Computed values

With r²SCAN, we obtain for NiPt (R-3m) a net spin moment of 0.59 μB per atom. In experiments on NiPt (disordered, Fm-3m), the saturation moment per atom is 0.25 μB (disordered, vibrating sample magnetometer).
Calculations on Sc<sub>3</sub>TaO<sub>7</sub> (C222<sub>1</sub>) (+2% biaxial strain in the (001) plane, other dimensions held) with GGA-PBE yield an average nearest-neighbour interatomic distance of 2.036 Å, a minimum distance from Ta to its nearest neighbors of 1.913 Å and a longest Ta bond length in the first coordination shell of 2.076 Å.
Calculations on a two-dimensional structure of nickel dichloride (NiCl<sub>2</sub>) (+2.4% biaxial strain in its plane) with PET-OMat-S (machine-learned potential) yield a lowest ω<sub>opt</sub>(Γ) (< 0 if imaginary) of 153.2 cm^-1.
With LDA, we obtain for In<sub>4</sub>NPAs<sub>2</sub> (Cm) (+0.8% biaxial strain in the (001) plane) an atomic volume of 23.8 Å³/atom.
With r²SCAN, we obtain for silver chromium disulfide (AgCrS<sub>2</sub>) (R3m) (+2% uniaxial strain along [0001]) a net spin moment of 0.75 μB per atom.
With PBE+D3(BJ), we obtain for TaMo<sub>3</sub>S<sub>8</sub> (P-6m2) an atomic volume of 17.6 Å³/atom.
With GGA-PBEsol, we obtain for ordered PtSe<sub>0.5</sub>Te<sub>1.5</sub> (Pm) (remark: doubtful: it relaxed to a cell whose proportions differ from the given one's by over 8%) a ΔH<sub>f</sub> of -0.40 eV/atom.
Calculations on NbRuCo<sub>2</sub> (P4/mmm) with GGA-PBE yield a lowest ω<sub>opt</sub>(Γ) (< 0 if imaginary) of 155.1 cm^-1.
Calculations on Zn2Cd3Sn3O8 (P4mm) (at 4 GPa) with vdW-DF-cx yield a density of states within about 0.4 eV of the Fermi energy of 0.215 states/eV per atom.
Calculations on Ni<sub>2</sub>NH (P-4m2) with revTPSS (remark: doubtful: it includes the strain energy of another functional's geometry) yield a ΔH<sub>f</sub> of 0.29 eV/atom.
With SevenNet-l3i5 (machine-learned potential), we obtain for ordered In<sub>0.6</sub>Ga<sub>0.2</sub>Al<sub>0.2</sub>N (Cm) an atomic volume of 14.0 Å³/atom.
With GGA-PBE, we obtain for alpha-molybdenum diboride an atomic volume of 8.8 Å³/atom. Experiment gives it a volume of 8.14 Å³/atom (diffraction).
With LDA, we obtain for MnFePt<sub>6</sub> (P4/mmm) a ΔH<sub>f</sub> of -0.21 eV/atom.
With GGA-PBEsol, we obtain for ordered Zr<sub>0.5</sub>Ti<sub>0.5</sub>GeSi (C2) (+2% biaxial strain in the (001) plane) an atomic volume of 16.4 Å³/atom.
Calculations on KMnH3 (Pm-3m) (spins ferromagnetic) with LDA yield a maximum local spin moment of 3.439 Bohr magnetons.
With r²SCAN, we obtain for ordered In<sub>0.4</sub>Ga<sub>0.4</sub>Al<sub>0.2</sub>As (Cm) (+1% uniaxial strain along [001]) a lattice parameter along the a axis of 21.47 Å, a length of lattice vector b of 4.113 Å, a c of 5.892 Å, a crystallographic density D<sub>x</sub> of 5.114 g/cc, an average nearest-neighbour interatomic distance of 2.490 Å and a minimum distance from In to its nearest neighbors of 2.608 Å.
Calculations on TiSiC<sub>2</sub> (R3m) with TPSS yield an atomic volume of 11.8 Å³/atom.
With GGA-PBEsol, we obtain for LaHg<sub>2</sub> (P6/mmm) (-1% biaxial strain in the (0001) plane) a lowest ω<sub>opt</sub>(Γ) (< 0 if imaginary) of 47.09 cm^-1.
Calculations on Fe<sub>8</sub>Co<sub>7</sub>Pt (P4/mmm) with r²SCAN yield a theoretical band-gap energy of 0.00 eV.
With PET-OMAD-S (machine-learned potential), we obtain for CdBe4S5 (R3m) an atomic volume of 16.0 Å³/atom.
Calculations on CsRbSc2Se4 (C2/m) (-1.5% uniaxial strain along [001], other dimensions held) with LDA yield a theoretical E<sub>g</sub> (direct) of 1.315 eV.
Calculations on CoCuAl (F-43m) (+1.5% biaxial strain in the (111) plane) with SCAN (remark: doubtful: the cells may be in different spin or electronic states, so their differences needn't come from the stated change) yield a density of states within about 0.2 eV of the Fermi energy of 0.581 states/eV per atom, a mean magnitude of the group velocity on the Fermi surface of 6.610 10⁵ m/s, a spin polarisation of the electronic states near the Fermi level of -31.14 % and a maximum local spin moment of 1.615 Bohr magnetons.
Calculations on wurtzite MgO (P63mc) (-1% biaxial strain in the (10-10) plane) with PET-OMAD-S (machine-learned potential) yield an atomic volume of 11.8 Å³/atom. In experiments on unstrained MgO (Fm-3m), the volume is 9.34 Å³/atom (diffraction).
Calculations on Cs<sub>2</sub>LiLuCl<sub>6</sub> (R-3m) (+2.4% uniaxial strain along [11-20]) with LDA yield a direction-averaged hole mass m<sub>h</sub> (harmonic mean) of 1.609 m₀, an energy relative to the unstrained structure of 1.475 meV per atom and a uniaxial tensile stress (negative in compression) of 0.771 GPa.
With GGA-PBEsol, we obtain for rock-salt niobium(IV) carbide (Fm-3m) (+2.4% biaxial strain in the (001) plane) a density of states within about 0.2 eV of the Fermi energy of 0.380 states/eV per atom, a mean magnitude of the group velocity on the Fermi surface of 7.888 10⁵ m/s, an energy relative to the unstrained structure of 28.65 meV per atom and an avg. in-plane stress (+ = tension) of 16.72 GPa.
Calculations on SnGeSb<sub>2</sub>Te<sub>5</sub> (P1) with GGA-PBEsol yield a lattice parameter along the a axis of 6.082 Å, a length of lattice vector b of 7.395 Å, a c of 7.432 Å, a crystallographic density D<sub>x</sub> of 6.399 g/cc and an average nearest-neighbour interatomic distance of 2.920 Å. As measured, SnGeSb2Te5 (trigonal, P-3m1) has a density of 6.46 g/cm³ (X-ray density).
With GW (G0W0 from PBE), we obtain for scheelite-type NaO<sub>4</sub>I a theoretical band-gap energy of 4.33 eV.
With r²SCAN, we obtain for Ti<sub>5</sub>S<sub>8</sub> (C2/m) (-1.2% biaxial strain in the (001) plane) a lattice parameter along the a axis of 11.40 Å, a length of lattice vector b of 6.799 Å, a c of 8.220 Å, a crystallographic density D<sub>x</sub> of 3.555 g/cc, an average nearest-neighbour interatomic distance of 2.414 Å and a minimum distance from S to its nearest neighbors of 2.376 Å.
With PBE+D3(BJ), we obtain for stannite Cu2CdSnSe4 (I-42m) (-2.4% biaxial strain in the (001) plane) (remark: without LO-TO splitting) a maximum zone-center phonon frequency (no LO-TO splitting) of 229 cm^-1.
Calculations on a two-dimensional structure of ordered GaSe<sub>0.5</sub>S<sub>0.5</sub> with r²SCAN yield an ionization potential (IP) of 6.26 eV.
Calculations on a two-dimensional structure of CuPbO<sub>2</sub> with GGA-PBE (remark: doubtful) yield a vacuum work function of 3.94 eV.
Calculations on β-indium(II) selenide (P6<sub>3</sub>/mmc) (+1.6% biaxial strain in the (0001) plane, other dimensions held) with r²SCAN+D4 (remark: without LO-TO splitting) yield a maximum zone-center phonon frequency (no LO-TO splitting) of 221 cm^-1. When unstrained InSe (P63/mmc) is measured, the highest zone-centre phonon is 227 cm⁻¹ (micro-Raman at room temperature).